First-principles data

crystal & symmetry & case & functional & volume [Å³ per atom] & measured \\
\hline
BiSbO3 & P4/nmm & - & r²SCAN+D4 & 15.8 & - \\
cubic Mg$_{3}$B$_{2}$N$_{4}$ & #199 & - & hybrid DFT (HSE06) & 12.6 & - \\
LaAsTe & Pnma & - & r²SCAN+rVV10 & 28.6 & volume = 28.05 Å³/atom (153 K, diffraction) \\
K2BaGeTe4 & P-421c & - & DFT (r2SCAN) & 37.4 & - \\
triclinic FeW$_{4}$(N$_{3}$)$_{23}$NBr & #1 & - & r²SCAN+rVV10 & 14.8 & - \\
BiGeTe3 & R-3 & - & optB86b-vdW & 33.5 & - \\
GdMgZn2N16H32Cl8 & C2/m & - & r²SCAN+rVV10 & 9.8 & - \\
cubic Ca$_{12}$IrPb$_{4}$ & #229 & - & DFT (r2SCAN) & 32.1 & - \\
monoclinic ordered Cs$_{0.5}$Na$_{0.5}$Si$_{3}$As$_{3}$ & #11 & - & DFT (r2SCAN) & 27.7 & - \\
HfNbO4 & P21/c & - & DFT (r2SCAN) & 11.3 & - \\
monoclinic GeNb$_{2}$Te$_{2}$Se$_{2}$ & #14 & - & r²SCAN+rVV10 & 25.2 & - \\
HoAl3 & P63/mmc & - & DFT (r2SCAN) & 19.2 & HoAl3 (R-3m): volume = 18.98 Å³/atom (diffraction) \\
cubic Ce$_{7}$BiO$_{16}$ & #225 & - & DFT (r2SCAN) & 13.4 & - \\
triclinic Hg$_{10}$GeTcSe$_{4}$S$_{8}$ & #1 & - & r²SCAN+rVV10 & 25.7 & - \\
monoclinic Ti$_{10}$Ge$_{5}$N$_{18}$ & #8 & - & DFT (r2SCAN) & 10.8 & - \\
monoclinic Ti$_{3}$O$_{3}$N$_{2}$ & #15 & - & hybrid DFT (HSE06) & 10.6 & - \\
rhombohedral CoNiSi$_{4}$ & #166 & - & DFT (r2SCAN) & 12.6 & - \\
trigonal Cs$_{3}$Y$_{2}$I$_{9}$ & #164 & - & DFT (r2SCAN) & 47.5 & Cs3Y2I9 (P63/mmc): volume = 46.51 Å³/atom (diffraction) \\
tetragonal Zr$_{4}$MoGe$_{3}$ & #140 & - & DFT (LDA) & 17.6 & - \\
monoclinic FeO & #12 & - & DFT (r2SCAN) & 11.1 & FeO (R-3m): volume = 10.05 Å³/atom (10 K, diffraction) \\
cubic Bi$_{2}$O$_{3}$ & #199 & spin-restricted & DFT (r2SCAN) & 18.1 & Bi2O3 (P-421c): volume = 16.88 Å³/atom (diffraction) \\
MnGeO4 & Cmmm & - & r²SCAN+U & 9.3 & - \\
Ca4La3CoMn7O24 & R3 & - & hybrid DFT (HSE06) & 10.7 & - \\
monoclinic GdPaZr$_{4}$O$_{12}$ & #12 & - & DFT (r2SCAN) & 11.7 & - \\
monoclinic ordered CaHg$_{2.5}$Cd$_{2.5}$O$_{6}$HCl & #11 & - & HSE06+D3 & 15.9 & - \\
tetragonal MnCo$_{3}$Al$_{2}$ & #123 & - & DFT (r2SCAN) & 11.5 & - \\
tetragonal Mn$_{2}$Al$_{2}$Ge & #129 & - & DFT (r2SCAN) & 14.7 & - \\
hexagonal Ti$_{2}$VC$_{3}$ & #194 & - & DFT (PBEsol) & 9.5 & - \\
triclinic NaSr$_{39}$Cu$_{15}$ThO$_{64}$ & #1 & - & r²SCAN+U & 14.2 & - \\
triclinic ordered K$_{0.25}$Na$_{1.75}$BaMgP$_{2}$O$_{8}$ & #1 & - & DFT (r2SCAN) & 12.3 & - \\
monoclinic ordered Mg$_{4.5}$Hg$_{0.5}$Al$_{2}$Se$_{8}$ & #5 & - & DFT (r2SCAN) & 26.1 & - \\
trigonal Hf$_{2}$ZrOs$_{4}$Ir$_{2}$Al$_{2}$Si & #164 & - & DFT (r2SCAN) & 15.3 & - \\